First-principles data

Cu3N [Pm-3m], +0.8% biaxial strain in the (110) plane; MS-B86bl; mean atomic volume: 13.8 A^3/atom [experiment: unstrained Cu3N (Pm-3m): volume = 13.87 Å³/atom (diffraction)]
Zr2AlIn [I4/mmm]; HSE06; E_f: -0.44 eV atom⁻¹
Nb4Ir4Ga2BiSb [I-4, #82]; HSE06; calculated band-gap energy: 1.04 eV
MoRuNiAl [F-43m, #216]; HISS; mean density of states in a window of roughly ±0.2 eV centred on EF: 0.293 states/eV per atom; spin polarisation in the vicinity of the Fermi level: 99.93 %; highest spin magnetic moment among all atomic sites: 1.449 μ_B
Hf2RuPd [P4/mmm, #123]; r²SCAN; mean density of states in a window of roughly ±0.2 eV centred on EF: 0.664 states/eV per atom; ⟨vF⟩: 4.942 10⁵ m/s; direction-averaged Drude plasma frequency: 5.543 eV; basal-plane Drude plasma energy ħω_p: 5.016 eV; intraband plasma energy for polarisation parallel to the c axis: 6.469 eV; direction-averaged ρλ: 9.313 10⁻¹⁶ Ω m²
InGa3As3Sb [P3m1]; PET-MAD-S 1.6 (machine-learned potential); bulk modulus B0: 57 GPa
CaCdF2Cl2 [P2/m, #10]; SevenNet-0+D3(BJ) (machine-learned potential); Voigt–Reuss–Hill shear modulus: 10.55 GPa; Young's modulus (Voigt–Reuss–Hill average): 28.11 GPa; highest zone-center phonon frequency of the computed cell: 340.6 cm⁻¹; mixing enthalpy with respect to R-3m CdFCl and R-3m CaFCl: -10.48 meV/atom; Voigt-Reuss-Hill Poisson ratio ν_VRH: 0.332
Sr4P2HBr [R-3m, #166]; HSE06; calculated lowest direct bandgap: 2.397 eV; harmonic average of the effective mass of holes over crystal directions: 0.956 m₀
TiGeO4 [Cmmm], +0.75% uniaxial strain along [001]; PET-MAD-S 1.6 (machine-learned potential); mean atomic volume: 9.9 A^3/atom
CdZnSnO4 [Imma, #74]; r²SCAN; me*: 0.22 m₀
SnGe3O4 [I4mm]; rVV10; highest zone-center phonon frequency of the computed cell: 517.7 cm⁻¹
Ti3Ir2NiZn3 [P-62m, #189]; r²SCAN; density: 10.04 g/cm³; mean nearest-neighbour distance: 2.547 Å; unit-cell edge length a: 7.147 Å; cell length c: 2.926 Å; avg. NN distance at the Zn site (2 neighbors): 2.423 Å